Simulation summary

Compound & Symmetry & Method & Remark & Result & expt. \\
\hline
orthorhombic Zn5Ni & Amm2, orthorhombic & DFT (r2SCAN) & - & plasma frequency ω_p 7.16 eV; r.m.s. Fermi speed 9.11 ×10⁵ m/s; λ × ρ_0 9.37 ×10⁻¹⁶ Ω m²; minimum plasma frequency 6.47 eV; plasma frequency along the direction where it is highest 7.67 eV; resistivity × MFP along the best axis 8.51 ×10⁻¹⁶ Ω m² & - \\
monoclinic C10H10Na2O8S2 & P2_1/c, monoclinic & DFT (r2SCAN) & - & r2SCAN band gap without spin-orbit coupling 3.07 eV & - \\
tetragonal K2NaN3H6 & P4_2/m, tetragonal & DFT (r2SCAN) & - & Pugh ratio (K/G) 1.86; longitudinal acoustic velocity 4.33 km/s; transverse speed of sound 2.42 km/s; Debye velocity 2.69 km/s; Θ_D 345 K; minimum lattice thermal conductivity κ_min 0.94 W m-1 K-1 & - \\
BaAu6Ge4 & P1 & DFT (r2SCAN) & - & 5d-projected local density of states at the Fermi level per eV per barium atom 0.25; 5d-projected local density of states at the Fermi level per eV per gold atom 0.079; 4s-projected local density of states at the Fermi level per eV per germanium atom 0.058; 4p-projected local density of states at the Fermi level per eV per germanium atom 0.42 & - \\
tetragonal C4H2P2OCl4 & P-42_1m, tetragonal & hybrid DFT (HSE06) & - & computed direct gap E_g^dir 4.34 eV; computed E_g (with SOC) 4.27 eV & - \\
Sc4CoNi2 & R-3m & DFT (r2SCAN) & - & absolute value of eQV_zz/h at the nickel nucleus 3.28 MHz; highest-frequency Ni NQR line 1.65 MHz & - \\
tetragonal Ga8Mn4Y & I4/mmm, tetragonal & DFT (r2SCAN) & - & plasma frequency ω_p 1.77 eV; r.m.s. Fermi speed 2.09 ×10⁵ m/s; λ × ρ_0 35.8 ×10⁻¹⁶ Ω m²; minimum plasma frequency 1.67 eV; plasma frequency along the direction where it is highest 1.82 eV; resistivity × MFP along the best axis 33.5 ×10⁻¹⁶ Ω m² & - \\
cubic MnKCl3 & Pm-3m, cubic & r2SCAN+U & - & volume 25.4 Å³ per atom & - \\
tetragonal Bi2La4Sb & I-42d, tetragonal & r2SCAN+rVV10 & - & magnetic moment per atom 0.31 μ_B/atom & - \\
β-K2SO4-type Tl2SeO4 & - & DFT (r2SCAN) & - & computed direct band gap deformation potential ∂E_g,dir/∂ln V 2.38 eV; hydrostatic bulk modulus 23.5 GPa & - \\
KCeON & R3m & DFT (r2SCAN) & - & m_h* (ab plane) 2.2 mₑ & - \\
orthorhombic PtMg2 & Pnma, orthorhombic & DFT (r2SCAN) & - & spectral width of the hyperbolic regime 0.00 eV; mean interband ε″ (800–2500 nm) 33 & - \\
orthorhombic Sm2GeB2O8 & Pbcn, orthorhombic & r2SCAN shifted to the HSE06 gap & - & refractive index in the long-wavelength limit 1.83; optical dielectric constant 3.36; index of refraction at 589 nm 1.85; long-wavelength Δn 0.043; birefringence value (Δn) at λ = 589 nm 0.045; Abbe number 62 & - \\
tetragonal Hg2K2RbBr7 & I4/mmm, tetragonal & r2SCAN+rVV10 & - & rubidium electric field gradient (V_zz) 0.74 ×10²¹ V/m²; EFG asymmetry (Rb) 0.00; absolute value of eQV_zz/h at the rubidium nucleus 2.40 MHz; highest-frequency Rb NQR line 1.20 MHz; potassium electric field gradient (V_zz) -0.71 ×10²¹ V/m²; EFG asymmetry (K) 0.00 & - \\
tetragonal Pt5Pd4Ge4 & I4/m, tetragonal & DFT (r2SCAN) & - & absolute value of eQV_zz/h at the germanium nucleus 19.9 MHz; highest-frequency Ge NQR line 3.23 MHz & - \\
orthorhombic Cr3C2 & Pnma, orthorhombic & DFT (r2SCAN) & - & volume 8.9 Å³ per atom & volume 8.98 Å³/atom (diffraction) \\
tetragonal DyNaO2 & I4_1/amd, tetragonal & DFT (r2SCAN) & - & energy separation between the two highest valence bands 0.00 eV & - \\
rhombohedral Al3AgZr2 & R-3m, rhombohedral & DFT (r2SCAN) & - & worst-axis ρ_0λ 17.8 ×10⁻¹⁶ Ω m²; current spin polarization -6 % & - \\
triclinic C6H12Ga4O18P6 & P-1, triclinic & r2SCAN + SOC & - & valence-band spin splitting 0.00 meV; k-linear spin-splitting coefficient of the valence band 0.00 eV Å; spin splitting Δ_CB 0.00 meV; conduction-band spin-splitting coefficient α 0.00 eV Å & - \\
Pd5Pt2 & C2/m & DFT (r2SCAN) & - & m(Pt) 0.50 μB & - \\
monoclinic SnPaSe3 & P2_1/m, monoclinic & r2SCAN+rVV10 & - & magnetic moment per atom 0.00 μ_B/atom & - \\
orthorhombic Ga5Co3Y2 & Ibam, orthorhombic & DFT (r2SCAN) & - & plasma frequency ω_p 1.75 eV; r.m.s. Fermi speed 2.26 ×10⁵ m/s; λ × ρ_0 39.0 ×10⁻¹⁶ Ω m²; minimum plasma frequency 1.47 eV; plasma frequency along the direction where it is highest 1.95 eV; resistivity × MFP along the best axis 31.3 ×10⁻¹⁶ Ω m² & - \\
ScInTeO6 & P312 & DFT (r2SCAN) & - & scandium electric field gradient (V_zz) -0.047 ×10²¹ V/m²; EFG asymmetry (Sc) 0.00; absolute value of eQV_zz/h at the scandium nucleus 0.252 MHz; highest-frequency Sc NQR line 0.054 MHz; indium electric field gradient (V_zz) 7.66 ×10²¹ V/m²; EFG asymmetry (In) 0.00 & - \\
Mg5Pd6Sn & Cmmm & DFT (r2SCAN) & metallic, and in good metals electrons carry most of the heat & Pugh ratio (K/G) 3.67; longitudinal acoustic velocity 4.46 km/s; transverse speed of sound 1.99 km/s; Debye velocity 2.25 km/s; Θ_D 265 K; minimum lattice thermal conductivity κ_min 0.74 W m-1 K-1 & - \\
triclinic InCa2S4 & P-1, triclinic & DFT (r2SCAN) & - & computed electronic band gap 2.13 eV & - \\
CsMnGaF6 & Imma & r2SCAN+U & - & computed direct gap E_g^dir 3.60 eV & - \\
cubic ReRa2LiO6 & Fm-3m, cubic & DFT (r2SCAN) & - & electron band mass 1.10 mₑ & - \\
monoclinic TaZr2 & Cm, monoclinic & DFT (r2SCAN) & - & computed electronic band gap 0.00 eV & - \\
C20H28Br2N8 & P-1 & r2SCAN+rVV10 & - & energy separation between the two highest valence bands 0.73 eV & - \\
hexagonal Li3P & - & DFT (r2SCAN) & - & 3p orbital population per P atom (occupied states) 4.9; occupied P 3p band center relative to the valence band maximum -1.62 eV & - \\
orthorhombic Ti2P & Pnma, orthorhombic & DFT (r2SCAN) & - & L* (CIELAB colour) 76; CIELAB a* 3; CIE 1976 b* coordinate 0.00; C* 3 & - \\
triclinic C16H18N4Na2O12V2 & P-1, triclinic & r2SCAN+rVV10 & - & sodium electric field gradient (V_zz) 1.30 ×10²¹ V/m²; EFG asymmetry (Na) 0.57; absolute value of eQV_zz/h at the sodium nucleus 3.27 MHz; highest-frequency Na NQR line 1.72 MHz; vanadium electric field gradient (V_zz) 4.30 ×10²¹ V/m²; EFG asymmetry (V) 0.94 & - \\